Mg3HgO4 (Pmn21) by r²SCAN -> gap slope with pressure 17.3 meV/GPa, calculated gap slope with log volume -2.02 eV, calculated least direct gap slope with log volume -1.65 eV, hydrostatic bulk modulus 117 GPa
Co(H₂PO₄)₂·2H₂O (P2₁/c) by r2SCAN+U+rVV10 -> gap slope with pressure -12.6 meV/GPa, calculated gap slope with log volume 0.60 eV, calculated least direct gap slope with log volume 0.60 eV, log moment slope with log volume 0.00, hydrostatic bulk modulus 47.8 GPa
Cs₂Li₂SiO₄ (P-1) by r²SCAN -> gap slope with pressure 181 meV/GPa, calculated gap slope with log volume -7.28 eV, calculated least direct gap slope with log volume -7.59 eV, hydrostatic bulk modulus 40.1 GPa
BaAu2Te2 (I41/amd) by r2SCAN+rVV10 -> gap slope with pressure -123 meV/GPa, calculated gap slope with log volume 3.30 eV, calculated least direct gap slope with log volume 3.30 eV, hydrostatic bulk modulus 26.8 GPa
SrRuO₃ (P6₃mc) by r²SCAN -> gap slope with pressure -24.7 meV/GPa, calculated gap slope with log volume 1.68 eV, calculated least direct gap slope with log volume 0.88 eV, log moment slope with log volume 0.66, hydrostatic bulk modulus 67.9 GPa; vs experimental value: SrRuO3 (Pnma): bulk modulus = 171.5 GPa (polycrystal, speeds of sound)
Ba4VN4 (P-1) by r²SCAN -> gap slope with pressure 68.2 meV/GPa, calculated gap slope with log volume -2.16 eV, calculated least direct gap slope with log volume -1.41 eV, hydrostatic bulk modulus 31.7 GPa
VP₂O₇ (C2/c) by r2SCAN+U -> gap slope with pressure -59.8 meV/GPa, calculated gap slope with log volume 1.70 eV, calculated least direct gap slope with log volume 1.70 eV, log moment slope with log volume 0.06, hydrostatic bulk modulus 28.5 GPa
LuWO₄ (P2/c) by r2SCAN+U -> gap slope with pressure -2.0 meV/GPa, calculated gap slope with log volume 0.35 eV, calculated least direct gap slope with log volume 0.45 eV, log moment slope with log volume 0.12, hydrostatic bulk modulus 174 GPa
MoO₃ (Pnma) by r²SCAN -> gap slope with pressure 57.9 meV/GPa, calculated gap slope with log volume -2.30 eV, calculated least direct gap slope with log volume -2.30 eV, hydrostatic bulk modulus 39.7 GPa
CsIn₃F₁₀ (Pmma) by r²SCAN -> gap slope with pressure 95.0 meV/GPa, calculated gap slope with log volume -4.18 eV, calculated least direct gap slope with log volume -4.18 eV, hydrostatic bulk modulus 44.1 GPa
Ba2SiP2 (P21/c) by r2SCAN+rVV10 -> gap slope with pressure -11.5 meV/GPa, calculated gap slope with log volume 0.49 eV, calculated least direct gap slope with log volume 0.44 eV, hydrostatic bulk modulus 43.1 GPa
CuAl₃P₂Se₂ (P-4m2) by r²SCAN -> gap slope with pressure -12.3 meV/GPa, calculated gap slope with log volume 1.00 eV, calculated least direct gap slope with log volume 0.85 eV, hydrostatic bulk modulus 81.0 GPa
Li₄Ba₃As₄ (Immm) by r²SCAN -> gap slope with pressure -22.5 meV/GPa, calculated gap slope with log volume 0.86 eV, calculated least direct gap slope with log volume 0.83 eV, hydrostatic bulk modulus 38.4 GPa
GaTeF (Pm) by r2SCAN+rVV10 -> gap slope with pressure -90.2 meV/GPa, calculated gap slope with log volume 1.79 eV, calculated least direct gap slope with log volume 1.24 eV, hydrostatic bulk modulus 19.9 GPa
TlIn₃S₅ (C2/m) by r²SCAN -> gap slope with pressure -14.4 meV/GPa, calculated gap slope with log volume 0.51 eV, calculated least direct gap slope with log volume -0.07 eV, hydrostatic bulk modulus 35.5 GPa
Sr₃WO₆ (P2₁/c) by r²SCAN -> gap slope with pressure 12.6 meV/GPa, calculated gap slope with log volume -1.48 eV, calculated least direct gap slope with log volume -1.83 eV, hydrostatic bulk modulus 117 GPa